DFT results

[DFT (PBE)] G-phase Nb6Ni16Si7: cell volume per atom = 12.3 Å³ per atom
[DFT (PBEsol)] Mo2Ni3P in P63/mmc: cell volume per atom = 11.7 Å³ per atom
[rigid-ion Morse (force field)] Ca2ZrSnO6 in P4/mmm: cell volume per atom = 13.5 Å³ per atom
[AM05] In4Ga2As3Sb3 in Amm2, at 3 GPa: cell volume per atom = 23.1 Å³ per atom
[DFT (PBE)] Cd3ZnSSe3 in Cm, +1% biaxial strain in the (001) plane: cell volume per atom = 27.8 Å³ per atom
[PBE+D3] GaAl3Sb2As2 in R3m: cell volume per atom = 26.5 Å³ per atom
[PET-OMAD-S (machine-learned potential)] Cs2Ge2Cl3Br3 in P-4m2: cell volume per atom = 30.6 Å³ per atom
[DFT (PBE)] PbSnS2 in Cm: cell volume per atom = 26.2 Å³ per atom
[SevenNet-0 (machine-learned potential)] NiCuIn in P3m1, at 5 GPa: cell volume per atom = 14.0 Å³ per atom
[LAK] wurtzite boron nitride: cell volume per atom = 6.0 Å³ per atom [expt.: BN (F-43m): volume 5.91 Å³/atom (diffraction)]
[SevenNet-0 (machine-learned potential)] m-hafnium dioxide, +1.5% biaxial strain in the (001) plane: cell volume per atom = 11.8 Å³ per atom [expt.: unstrained HfO2 (P21/c): volume 11.53 Å³/atom (diffraction)]
[PET-OMat-S (machine-learned potential)] LaTaO4 (lanthanum orthotantalate) in P2/c: cell volume per atom = 14.0 Å³ per atom [expt.: LaTaO4 (Cmc21): volume 13.63 Å³/atom (diffraction)]